Calculated properties

Calculations on GaAs (+4.5% uniaxial strain along [110], other dimensions held) with HSE06 hybrid DFT yield a calculated smallest direct gap of 0.561 eV. Measurements on unstrained GaAs (F-43m) find a band gap of 1.42 eV (300 K).

With r2SCAN meta-GGA, we obtain for Co2ZrSi2 (space group I4/mmm) a density of states within about 0.2 eV of the Fermi level of 0.441 states/eV per atom.

Calculations on Ag5CuSn2 (space group Pmm2) (-1.5% uniaxial strain along [100]) with r2SCAN meta-GGA yield a density of states within about 0.2 eV of the Fermi level of 0.270 states/eV per atom, an energy relative to the unstrained cell of 1.015 meV/atom and a uniaxial stress, positive in tension of -1.137 GPa.

With HSE06@PBE, we obtain for pyrite-type GeO2 a calculated band gap of 2.1 eV. In the lab, GeO2 (rutile, P42/mnm) shows an optical gap of 5.35 eV (direct-allowed transition).

Calculations on Ca2OsGaO6 (space group Fm-3m) with HSEsol (remark: not the ground state) yield a net moment of 0.3 μB per atom.

With RPBE, we obtain for NiAg2Al3 (space group P4/mmm) (-0.75% biaxial strain in the (001) plane) a density of states within about 0.2 eV of the Fermi level of 0.297 states/eV per atom.

With DFT (PBEsol), we obtain for GaAlO3 (space group R3) (+3% biaxial strain in the (0001) plane) a volume of 10 Å³ per atom.

Calculations on KCo2In9 (space group P6/mmm) with optB86b-vdW yield a density of states within about 0.4 eV of the Fermi level of 0.352 states/eV per atom.

Calculations on RuCoAl2 (space group P4/mmm) (-2.4% biaxial strain in the (001) plane, other dimensions held) with DFT (PBEsol) yield a calculated band gap of 0.0 eV.

Calculations on HfSiO4 (space group F-43m) (+2% biaxial strain in the (001) plane) with SevenNet-l3i5 (machine-learned potential) yield a volume of 24 Å³ per atom. In experiments on unstrained HfSiO4 (I41/amd), the volume is 10.73 Å³/atom (diffraction).

With PW91, we obtain for fluorite-type NbH2 (space group Fm-3m) a density of states within about 0.2 eV of the Fermi level of 0.339 states/eV per atom, a mean Fermi velocity of 5.295 10⁵ m/s, a shear modulus (Hill average) of 75.86 GPa, a Young's modulus (Hill average) of 199.1 GPa, an elastic constant C11 of 267.5 GPa and an elastic constant C12 of 131.1 GPa.

With HSE06 hybrid DFT, we obtain for LaCr2BO6 (space group R32) (+2.25% shear strain between [1-100] and [0001]) a net moment of 0.0 μB per atom.

With PBE0, we obtain for InTe (space group P-6m2) (-1.5% biaxial strain in the (0001) plane) a calculated smallest direct gap of 1.774 eV. Experimentally, unstrained InTe (tetragonal TlSe-type, I4/mcm) has a band gap of 0.4 eV (77 K, scanning tunnelling spectroscopy).

Calculations on TiCoNi2Al2 (space group Amm2) (-1.6% uniaxial strain along [010]) with DFT (PBEsol) yield a density of states within about 0.2 eV of the Fermi level of 0.590 states/eV per atom, an energy relative to the unstrained cell of 1.916 meV/atom and a uniaxial stress, positive in tension of -3.227 GPa.

With PBE+D3(BJ), we obtain for PtS2 (space group P-3m1) (+0.8% uniaxial strain along [1-100]) (remark: without LO-TO splitting) a top optical phonon of 331 cm⁻¹. Measurements on PtS2 (P-3m1) find a highest zone-centre phonon of 343 cm⁻¹ (film, Raman).

Calculations on YGaInN3 (space group Cm) with PET-OMAD-S (machine-learned potential) (remark: without LO-TO splitting) yield a top optical phonon of 618 cm⁻¹.

With r2SCAN meta-GGA, we obtain for diamond-cubic Ge (space group Fd-3m) a volume of 23 Å³ per atom. Experiment gives it a volume of 22.64 Å³/atom (298 K, diffraction).

Calculations on ZrS2 (space group P63mc) with DFT (PBE) (remark: doubtful: it includes the strain energy of another functional's geometry) yield an energy of formation of -1.6 eV per atom. In the lab, ZrS2 (P-3m1) shows a formation enthalpy of -135.3 kcal/mol (298 K).

Calculations on CoS2 (space group Pa-3) (at 1.5 GPa) with HSE06 hybrid DFT yield a largest spin moment on one atom of 1.097 μB. Experimentally, CoS2 (Pa-3) at ambient pressure has an ordered moment of 0.85 μB (for Co, neutron diffraction).

Calculations on ordered Sc0.5Al0.5N (space group Pna21) (-0.75% biaxial strain in the (100) plane) with SevenNet-0 (machine-learned potential) (remark: doubtful: it relaxed to a cell whose proportions differ from the given one's by over 8%) yield an energy relative to the unstrained cell of 0.931 meV/atom and a mean in-plane stress, positive in tension of -1.599 GPa.

With DFT (PBEsol), we obtain for SbInS2 (space group P-6m2) a volume of 25 Å³ per atom.

With DFT-LDA, we obtain for ordered AlTe0.5S0.5 (space group Fmmm) a volume of 23 Å³ per atom.

With DFT (PBE), we obtain for WFeCo2P2 (space group Pmc21) (-4.5% biaxial strain in the (001) plane, other dimensions held) a net moment of 0.4 μB per atom.

With PW91, we obtain for ζ-Mn2N (space group Pbcn) (+1.2% uniaxial strain along [001]) a density of states within about 0.4 eV of the Fermi level of 0.883 states/eV per atom, a spin polarisation near the Fermi level of 5.07 % and a largest spin moment on one atom of 1.966 μB. When unstrained Mn2N (orthorhombic, Pbcn) is measured, the ordered moment is 1.6 μB (for Mn, 120 K).

With DFT (PBE), we obtain for Mg3AsBi (space group Cmme) a calculated band gap of 0.0 eV.

With rev-vdW-DF2, we obtain for Pb2HgI6 (space group P3m1) a density of 6.262 g/cm³, a mean distance to the nearest neighbour of 3.186 Å, a lattice constant a of 4.473 Å, a lattice constant c of 21.07 Å and a mean distance from the Hg site to its 6 nearest neighbours of 3.085 Å.

With vdW-DF-C09, we obtain for Pb2GaTaN4 (space group P4mm) a calculated smallest direct gap of 0.833 eV.

With r2SCAN meta-GGA, we obtain for rutile TaO2 (space group P42/mnm) a density of states within about 0.2 eV of the Fermi level of 0.376 states/eV per atom.

Calculations on FeGa2Se4 (space group P-42m) with DFT (PBEsol) (remark: not the ground state) yield a density of 5.202 g/cm³, a mean distance to the nearest neighbour of 2.402 Å, a lattice constant a of 5.408 Å, a lattice constant c of 5.580 Å and a mean distance from the Se site to its 3 nearest neighbours of 2.418 Å.

Calculations on TaPt3 (space group Pm-3m) with DFT-LDA yield a lowest optical phonon at the zone centre (negative if imaginary) of 106.3 cm⁻¹.

Calculations on SiS2 (space group P63/mmc) with PBE+D3(BJ) yield a density of states within about 0.2 eV of the Fermi level of 0.135 states/eV per atom and an energy relative to the Ibam structure of 484.3 meV/atom.

Calculations on InAl2Sb3 (space group P3m1) with DFT (PBEsol) yield a volume of 31 Å³ per atom.